Formula  Space group  System  Functional  Remark  Result  experiment
CuAl  R-3m  at the lattice parameters of PtCu  SCAN  -  density of states within about 0.2 eV of the Fermi level 0.329 states/eV per atom; mean Fermi velocity 8.266 10⁵ m/s  -
HfSn3Se8  P-3m1  -1.2% biaxial strain in the (0001) plane  PET-OMat-S+D3(BJ) (machine-learned potential)  -  energy relative to the unstrained cell 3.042 meV/atom; mean in-plane stress, positive in tension -1.611 GPa  -
GeC  Pm  +2% axial strain in the [100] direction  r2SCAN  -  density of states within about 0.4 eV of the Fermi level 0.214 states/eV per atom; energy relative to the unstrained cell 3.198 meV/atom; uniaxial stress, positive in tension 4.240 GPa  -
Fe2Co3Cu3  P4mm  +2.4% biaxial strain in the (001) plane  PBE  -  density of states within about 0.2 eV of the Fermi level 0.795 states/eV per atom; spin polarisation near the Fermi level -59.98 %; largest spin moment on one atom 2.736 μB; energy relative to the unstrained cell 4.578 meV/atom; mean in-plane stress, positive in tension 2.577 GPa  -
In4Se3S  P3m1  -0.5% uniaxial strain along [1-100]  PBE+D3(BJ)  -  mean electron effective mass 0.08 m_e  -
Sb2GaP2As  Cm  -  PBE+D3(BJ)  -  formation energy 0.1 eV/atom  -
Pd3Co2Fe2  I4mm  -  PET-OMat-S (machine-learned potential)  -  formation energy 0.0 eV/atom  -
NbTaSe5  Pm  -  PBE  -  formation energy -0.4 eV/atom  -
Ni2CoCrB4  Pm  -0.75% equibiaxial strain in (001)  PBE  -  density of states within about 0.2 eV of the Fermi level 0.539 states/eV per atom; energy relative to the unstrained cell 1.181 meV/atom; mean in-plane stress, positive in tension -2.808 GPa  -
LuYLa2O6  Pm  -3.6% axial strain in the [010] direction  PBE  -  volume 15 Å³/atom  -
AlB3As4  P-43m  -  rSCAN  -  hole mass (harmonic mean over directions) 0.218 m_e  -
LaTe2  P4/nmm  -  rVV10  -  density of states within about 0.4 eV of the Fermi level 0.211 states/eV per atom  -
LaNdH6  R-3m  +1.5% biaxial strain in the (0001) plane  PBEsol  -  net magnetic moment 0.4 μB/atom  -
AuSiAs  F-43m  -  PBE  -  calculated band gap 0.0 eV  -
Zr2LaKO6  I-42m  -  PBE  doubtful: it includes the strain energy of another functional's geometry  formation energy -3.3 eV/atom  -
HgK2As  P6_3/mmc  +1% equibiaxial strain in (10-10)  PBEsol  -  volume 31 Å³/atom  -
SnSiO4  C2  +2% axial strain in the [100] direction  PBE  -  longest distance from Si to its first shell of neighbours 1.642 Å; mean transverse strain -0.130 %  -
In2NSb  P-4m2  -  PBEsol  -  volume 24 Å³/atom  -
GaInN2  P-4m2  -  r2SCAN+D4  -  calculated band gap 0.7 eV  In0.5Ga0.5N (alloy, wurtzite, P63mc): band gap 1.75 eV (film, 295 K, optical absorption)
B2NAs  P3m1  at the lattice parameters of B2NP  PBE  -  mean distance to the nearest neighbour 1.676 Å; mean distance from the As site to its 4 nearest neighbours 1.919 Å  -
CdMgTe2  P3m1  -  LDA  without LO-TO splitting  highest zone-center phonon frequency 260 cm-1  -
Bi5SbS6  P3m1  -  PBE+D3(BJ)  -  density 7.141 g/cm³; mean distance to the nearest neighbour 2.819 Å; lattice constant a 4.068 Å; lattice constant c 22.05 Å; mean distance from the S site to its first shell of neighbours 2.952 Å  -
Zn4SSeTe2  Pm  under an applied pressure of 1.5 GPa  LDA  -  mean electron effective mass 0.11 m_e  -
FeSi  Fm-3m  -  r2SCAN  not the ground state; doubtful  energy relative to the P213 structure 729.4 meV/atom  -
TiMg2O4  P-3m1  -  PBEsol  -  lowest optical phonon at the zone centre (negative if imaginary) 89.60 cm⁻¹  -
La2SiGeO7  Cm  -  PBEsol  -  calculated smallest direct gap 4.350 eV  -
Al2NP  R3m  +3% equibiaxial strain in (0001)  PBEsol  -  strain normal to the (0001) plane -1.412 %  -
corundum-type In2O3  -  -  PBE  -  volume 13 Å³/atom  volume 12.61 Å³/atom (diffraction)
HfSrBr2  P-3m1  -  PET-MAD-S 1.6 (machine-learned potential)  -  formation energy -0.8 eV/atom  -
ZrP2  Pnma  -  r2SCAN  doubtful: the average over energy may be far from the value at the Fermi level itself, and can even change the other way  density of states within about 0.4 eV of the Fermi level 0.162 states/eV per atom  -
PbSn4Si3  Pmm2  -  LDA  doubtful  density of states within about 0.2 eV of the Fermi level 0.140 states/eV per atom  -
AlBN2  P3m1  +3% equibiaxial strain in (0001)  PBEsol  -  strain normal to the (0001) plane -1.118 %  -